First-principles data

Th(HPO3)2 (space group P-3m1, no. 164); r2SCAN+rVV10; theoretical minimum direct band gap 5.77 eV; theoretical electronic band gap Eg with SOC included 5.75 eV
BiInS (space group C2/m, no. 12); r2SCAN+rVV10; theoretical minimum direct band gap 0.74 eV; theoretical electronic band gap Eg with SOC included 0.28 eV
BiPoCl (space group P3m1, no. 156); r2SCAN+rVV10; theoretical minimum direct band gap 1.08 eV; theoretical electronic band gap Eg with SOC included 0.00 eV
hexagonal SrAl2O4 (space group P63, no. 173); DFT (r2SCAN); theoretical minimum direct band gap 4.80 eV [experiment: SrAl2O4 (P21): optical gap = 6.5 eV (onset of fundamental absorption in VUV spectra)]
ZnAl2GeN4 (space group I-42m, no. 121); DFT (r2SCAN); theoretical minimum direct band gap 3.37 eV
Zn5Te4Se (space group P3m1); r2SCAN+rVV10; theoretical minimum direct band gap 1.03 eV; theoretical electronic band gap Eg with SOC included 0.75 eV
In2Ta3Cl9 (space group C2/m, no. 12); r2SCAN+rVV10; theoretical minimum direct band gap 1.40 eV; theoretical electronic band gap Eg with SOC included 1.15 eV
Ca2ScRuO6 (space group P21/c, no. 14); DFT (r2SCAN); theoretical minimum direct band gap 1.20 eV
α-NbO2 (space group I41/a, no. 88); DFT (r2SCAN); theoretical minimum direct band gap 0.79 eV
scheelite-type SrZnF4; DFT (r2SCAN); theoretical minimum direct band gap 5.91 eV
ordered Sr0.75Ca0.25HBr (space group P4mm, no. 99); r2SCAN+rVV10; theoretical minimum direct band gap 4.16 eV
Ag2GaBS4 (space group I-4, no. 82); DFT (r2SCAN); theoretical minimum direct band gap 2.27 eV
KCl5 (space group Cm, no. 8); r2SCAN+rVV10; theoretical minimum direct band gap 2.60 eV
LaAsOSe2 (space group P4/nmm, no. 129); r2SCAN+rVV10; theoretical minimum direct band gap 0.36 eV
beta-Ga2Se3; DFT (r2SCAN); theoretical minimum direct band gap 1.62 eV [experiment: band gap = 1.98 eV (β, 300 K, electrical)]
barium monoferrite (BaFe2S4); DFT (r2SCAN); theoretical minimum direct band gap 1.54 eV
SrCuTeF (space group P4/nmm); DFT (r2SCAN); theoretical minimum direct band gap 1.84 eV; theoretical electronic band gap Eg with SOC included 1.69 eV
double perovskite Sr2NiMoO6 (space group I4/m, no. 87); r2SCAN+U; theoretical minimum direct band gap 2.58 eV
LuScS2Cl2 (space group Pmm2, no. 25); r2SCAN+rVV10; theoretical minimum direct band gap 2.52 eV
Ba2Cu3O5 (space group Cmmm); DFT (r2SCAN); theoretical minimum direct band gap 0.87 eV
PN2H (space group P212121, no. 19); DFT (r2SCAN); theoretical minimum direct band gap 5.40 eV
MgAu2F12 (space group P-4m2, no. 115); r2SCAN+rVV10; theoretical minimum direct band gap 1.95 eV; theoretical electronic band gap Eg with SOC included 1.89 eV
LaPS4 (space group I41/acd, no. 142); r2SCAN+rVV10; theoretical minimum direct band gap 2.87 eV
CaPbBr4 (space group C2/m, no. 12); r2SCAN+rVV10; theoretical minimum direct band gap 3.64 eV; theoretical electronic band gap Eg with SOC included 2.92 eV